Simulation summary

Compound, Space group, Case, expt., Theory, Remark, Result
Hf2Pt3Cu3, "Pmmm, No. 47", at a pressure of 4.5 GPa, -, r²SCAN, -, density of states within about 0.2 eV of the Fermi energy 0.642 states/eV per atom
MnB, Cmcm, +0.8% biaxial strain in the (010) plane, -, HSE, -, density of states within about 0.2 eV of the Fermi energy 0.261 states/eV per atom; spin polarization near the Fermi level -0.22 %; largest local spin magnetic moment μ_spin 2.663 Bohr magnetons
In3Ga2P4As, I-4m2, -, -, B1WC, -, calculated Eg 1.36 eV
Ta5V4Co, P4/mmm, -, -, GGA-PBEsol, -, mass per unit volume 12.93 g/cm3; mean nearest-neighbour (NN) spacing 2.682 Å; unit cell dimension a 3.108 Å; c lattice constant 15.53 Å; average distance from the V site to its 8 nearest neighbors 2.701 Å
RbAlS2, P42/m, -, -, r²SCAN, -, absorption edge at α = 10 μm⁻¹ 4.995 eV; reflectance (589 nm) 7.701 %; n at 589 nm 1.768; k at 589 nm 0.000; n at 193 nm 2.248; k at 193 nm 1.049
C4H8N10O8, P-1, at 3 GPa, -, r2SCAN+D4, doubtful, effective mass of electrons 4.02 m0
UNCl, P4/nmm, -, -, GGA-PBEsol, -, formation energy per atom -1.63 eV per atom
Pd3Ag, Cmmm, -, -, CHGNet 0.3.0 (machine-learned potential), -, cell volume per atom 16.0 Å³/atom
beta-TaNO, "P2_1/c, No. 14", -, "optical gap 2.4 eV (at an unstated temperature, by diffuse reflectance)", rVV10, -, calculated Eg 2.01 eV
ordered NaBa0.5Sr0.5BO3, "Cm, No. 8", biaxially strained by -2% in the (100) plane, -, GGA-PBEsol, -, effective mass of electrons 0.53 m0
RuIr3, Pm-3m, -, -, HSE03, doubtful, Fermi-surface average of vF 8.059 10⁵ m/s
WSe2, "P-6m2, No. 187", at a pressure of 0.5 GPa, WSe2 (P63/mmc) at ambient pressure: volume 20.15 Å³/atom (diffraction), r2SCAN+rVV10, -, cell volume per atom 21.1 Å³/atom